Task: estimate the r2SCAN result for NaCaAt₃ [P6₃/mmc] (at 2 GPa).
Answer: volumetric strain -12.46 %

Task: estimate the HSE06 result for TiPdSn [P63/mmc].
Answer: formation enthalpy -0.6 eV atom⁻¹

Task: estimate the HSE06 result for B3 beryllium sulfide (-1% uniaxial deformation along [001]).
Answer: calculated Eg^dir 6.901 eV

Q: What does r2SCAN give for indium oxide (In₂O₃) [C2/m]?
A: The mean first-shell distance ⟨R⟩ for the In site is 2.234 Å.

Q: What does LDA give for the ruthenium arsenide Ru₃As₂ [P-3m1]?
A: The near-Fermi-level density of states (DOS, window half-width ≈ 0.2 eV) is 0.643 states/eV per atom.

Q: What does r2SCAN give for intermetallic YAgZnAl₂ [I4mm] (in the unit cell of YCuZnAl₂) (remark: without LO-TO splitting)?
A: The maximum zone-center phonon frequency (no LO-TO splitting) is 338 1/cm.

Q: What does SevenNet-0 (machine-learned potential) give for intermetallic SrCaAu₂Ga₂ [P-3m1]?
A: The formation enthalpy is -0.7 eV atom⁻¹.

Q: What does PBEsol give for intermetallic Zr₄RuCu [Cmmm] ((100) plane strained biaxially by +0.5%)?
A: The average volume per atom is 19 Å³ per atom.

Q: What does r²SCAN+D3(BJ)-ATM give for the rubidium thallium indium oxide Rb₂TlInO₄ [P2/m] ((010) plane strained biaxially by -2%)?
A: The average volume per atom is 16 Å³ per atom.

Q: What does r2SCAN give for spinel MgV2O4 [Fd-3m] (remark: not the ground state)?
A: The a-axis lattice constant is 8.391 Å, the crystal density is 4.277 g/cm3, the mean nearest-neighbour (NN) spacing is 1.975 Å, the shortest center-to-vertex distance in the O coordination polyhedron is 1.957 Å and the largest O–ligand distance in the first coordination shell is 2.020 Å.
Measurements on it find a = 8.399 Å (298 K, Rietveld refinement of powder X-ray diffraction) and a density of 4.31 g/cm³ (magnesiocoulsonite, spinel, natural mineral).

Q: What does WC give for the scandium aluminum nitride ScAlN₂ [P-4m2] (at 8 GPa)?
A: The average volume per atom is 12 Å³ per atom.

Task: estimate the MACE-MPA-0 (machine-learned potential) result for Hf2ZrGeO8 [I-4].
Answer: average volume per atom 11 Å³ per atom